Simulation summary

[PBEsol] Pd₃Te₄ (space group R3̄m) (remark: doubtful: two programs disagree under PBEsol): ΔE_f = -0.30 eV atom⁻¹
[PBEsol] Sr₄Ca₂SSe₃Te₂ (space group C2/m): ΔE_f = -1.91 eV atom⁻¹
[SevenNet-0 (machine-learned potential)] FeCuPt₃Pd₄ (space group Fmm2): ΔE_f = -0.07 eV atom⁻¹
[r2SCAN] RuCoNiCu₂Al₅ (space group Amm2): ΔE_f = -0.52 eV atom⁻¹
[MACE-MPA-0 (machine-learned potential)] Fe₂Rh₅AuAl₄ (space group I4/mmm) (remark: doubtful: it relaxed to a cell whose proportions differ from the given one's by over 8%): ΔE_f = -0.63 eV atom⁻¹
[LDA] Y3PdZn2 (space group P4/mmm) (remark: doubtful: it includes the strain energy of another functional's geometry): ΔE_f = -0.53 eV atom⁻¹
[PET-MAD-S 1.6 (machine-learned potential)] Hf₂ZrN (space group Pnna): ΔE_f = -1.04 eV atom⁻¹
[PBEsol] Hf₄Rh₃Zn (space group I4/mmm): ΔE_f = -0.65 eV atom⁻¹
[LDA] IrRh₃ (space group I4/mmm) (remark: doubtful: it includes the strain energy of another functional's geometry): ΔE_f = -0.01 eV atom⁻¹
[r²SCAN+D3(BJ)-ATM] TaW₂MoSe₈ (space group Cm) (remark: doubtful: it includes the strain energy of another functional's geometry): ΔE_f = -0.72 eV atom⁻¹
[PBEsol] beta-LAH: ΔE_f = -0.16 eV atom⁻¹ [experiment: LiAlH4 (P21/c): formation enthalpy -120 kJ/mol (298 K, thermochemical tables)]
[r²SCAN+D4] Li₂CdSiS₄ (space group I4̄): ΔE_f = -1.19 eV atom⁻¹